{"formula": "HfSnO4", "sg": "Cmmm", "case": "(100) surface, 16.9 Å film", "xc": "optB88-vdW", "computed band gap Eg [eV]": 1.14}
{"formula": "Sn2GeSe6", "sg": "C2/m, no. 12", "xc": "HSE06@PBE", "computed band gap Eg [eV]": 0.81}
{"formula": "TiNbN2(10-10) surface", "sg": "P-3m1, no. 164", "case": "7.6 Å thick layer", "xc": "AM05", "computed band gap Eg [eV]": 0.00}
{"formula": "InScN2", "case": "(010)-oriented slab, t ≈ 9 Å, outermost Sc atoms replaced with Y", "xc": "LAK", "computed band gap Eg [eV]": 1.69}
{"formula": "2H-WTe2", "case": "atomically thin sheet, 1L nanosheet", "experiment": "WTe2 (Pmn21): band gap 0.07 eV (nanostructure, 1 layer, micro-focus laser ARPES at 30-40 K)", "xc": "PBE", "computed band gap Eg [eV]": 1.02}
{"formula": "ZnMgO2", "case": "(001)-oriented slab, ~9 Å thick ({100} of the parent cubic lattice), outermost Zn replaced by Sn", "xc": "HSE06@PBE", "computed band gap Eg [eV]": 3.24}
{"formula": "Na3AgO", "sg": "Pm-3m", "xc": "HSE06@PBE", "computed band gap Eg [eV]": 0.51}
{"formula": "W4TeS7", "case": "sheet", "xc": "RPBE", "remark": "doubtful: the gap is so narrow that the bands may be crossed or inverted", "computed band gap Eg [eV]": 0.10}
{"formula": "demicheleite-(I) (BiSI)", "case": "(010) facet, 8.4 Å thick layer", "experiment": "bulk BiSI (Pnma): band gap 1.5 eV (powder, room-temperature diffuse reflectance)", "xc": "BLYP", "computed band gap Eg [eV]": 2.00}
{"formula": "SnPbSeTe(11-20) surface", "sg": "R3m, no. 160", "case": "6.7 Å thick layer", "xc": "HSE06@PBE", "computed band gap Eg [eV]": 0.83}
{"formula": "Sc2InYN4", "sg": "Cmmm", "xc": "r²SCAN", "computed band gap Eg [eV]": 1.17}
{"formula": "rutile (TiO2)", "case": "(100) facet, 4.6 Å thick layer", "experiment": "bulk TiO2 (rutile, P42/mnm): band gap 3.0 eV (bulk)", "xc": "HSEsol", "computed band gap Eg [eV]": 4.91}
{"formula": "hexagonal LaCl3", "experiment": "optical gap 6.53 eV (10 K, luminescence excitation spectrum)", "xc": "HSE06", "computed band gap Eg [eV]": 5.73}
{"formula": "ZrHfSeS5", "sg": "Pm, no. 6", "case": "atomically thin sheet, 1L nanosheet", "xc": "HSE06@PBE", "remark": "doubtful: the step to a band edge, which was taken from another method's bands, may not hold here", "computed band gap Eg [eV]": 1.86}
{"formula": "NiRuGe2(010) surface", "sg": "Pmn21, no. 31", "case": "11.2 Å thick layer", "xc": "r²SCAN", "computed band gap Eg [eV]": 0.00}
{"formula": "In2Ga2P3As", "sg": "Amm2", "xc": "PBE", "computed band gap Eg [eV]": 0.41}